Formula  Space group  System  expt.  Functional  Remark  Result
NiAs-type CrAs  P63/mmc  -  CrAs (MnP type, Pnma): ordered moment = 1.67 μB (for Cr, double-helix order)  PBE  -  average DOS within approximately ±0.2 eV of the Fermi level 0.539 states/eV per atom; avg. Fermi velocity vF 4.294 10⁵ m/s; spin polarisation near the Fermi level 21.78 %; maximum spin magnetic moment on a single atom 2.752 μB
PdPtCo6  P4/mmm  -  -  PW91  -  average DOS within approximately ±0.2 eV of the Fermi level 1.126 states/eV per atom; spin polarisation near the Fermi level -71.95 %; maximum spin magnetic moment on a single atom 1.796 μB
OsK2Cl5Br  I4mm  -  -  r2SCAN  -  average DOS within approximately ±0.2 eV of the Fermi level 0.479 states/eV per atom; spin polarisation near the Fermi level -100 %; maximum spin magnetic moment on a single atom 1.547 μB
CsAgF3 perovskite  I4/mcm  +4.5% biaxial strain in the (001) plane, other dimensions held  -  PBEsol  -  average DOS within approximately ±0.2 eV of the Fermi level 0.210 states/eV per atom
Ti5Se4  I4/m  under biaxial strain of +1.5% in the (001) plane, other dimensions fixed  -  r2SCAN  -  average DOS within approximately ±0.2 eV of the Fermi level 0.754 states/eV per atom; strain-induced change in total energy 5.551 meV per atom; average in-plane stress (tensile positive) 3.042 GPa
BiMgLi  P4/nmm  -  -  PBE+D3(BJ)  -  average DOS within approximately ±0.2 eV of the Fermi level 0.204 states/eV per atom
fluorite-type CoSi2  Fm-3m  -  -  LDA  -  average DOS within approximately ±0.2 eV of the Fermi level 0.332 states/eV per atom; avg. Fermi velocity vF 7.654 10⁵ m/s
Nb2ZrHfSi4  Pmmm  under 9 GPa pressure  -  PBE  -  average DOS within approximately ±0.2 eV of the Fermi level 0.487 states/eV per atom
GaMg3As  Pm-3m  -  -  PBEsol  -  average DOS within approximately ±0.2 eV of the Fermi level 0.576 states/eV per atom; Voigt–Reuss–Hill shear modulus 15.03 GPa; Young's modulus (Voigt–Reuss–Hill average) 39.94 GPa; C11 81.41 GPa; C12 17.49 GPa; C44 8.58 GPa
NbTaP2  P3m1  -  -  r2SCAN  doubtful  average DOS within approximately ±0.2 eV of the Fermi level 0.409 states/eV per atom
IrPdGeSi  Pm  -  -  PBE  -  average DOS within approximately ±0.2 eV of the Fermi level 0.199 states/eV per atom
face-centered cubic Co  -  -  Young's modulus = 199.7 GPa (β (fcc), 298 K), C11 = 225 GPa (298 K); Co (ε, hexagonal, P63/mmc): shear modulus = 76 GPa  revPBE  -  average DOS within approximately ±0.2 eV of the Fermi level 1.181 states/eV per atom; avg. Fermi velocity vF 3.722 10⁵ m/s; spin polarisation near the Fermi level -74.28 %; Voigt–Reuss–Hill shear modulus 97.33 GPa; Young's modulus (Voigt–Reuss–Hill average) 250.3 GPa; C11 273.7 GPa
SnAuLi2  F-43m  in the Li2AuGe lattice  -  r²SCAN+D3(BJ)  -  average DOS within approximately ±0.2 eV of the Fermi level 0.211 states/eV per atom; avg. Fermi velocity vF 11.91 10⁵ m/s
MoNbSe2S2  P3m1  -1.5% [1-100] uniaxial strain, lateral dimensions fixed  -  rev-vdW-DF2  -  average DOS within approximately ±0.2 eV of the Fermi level 0.471 states/eV per atom
Ni2Ru2SiGe3  Pm  in the Co2Ni2SiGe3 lattice  -  r2SCAN  -  average DOS within approximately ±0.2 eV of the Fermi level 0.216 states/eV per atom
AlRu2Ta  P4/mmm  -  -  LDA  -  average DOS within approximately ±0.2 eV of the Fermi level 0.230 states/eV per atom; avg. Fermi velocity vF 5.088 10⁵ m/s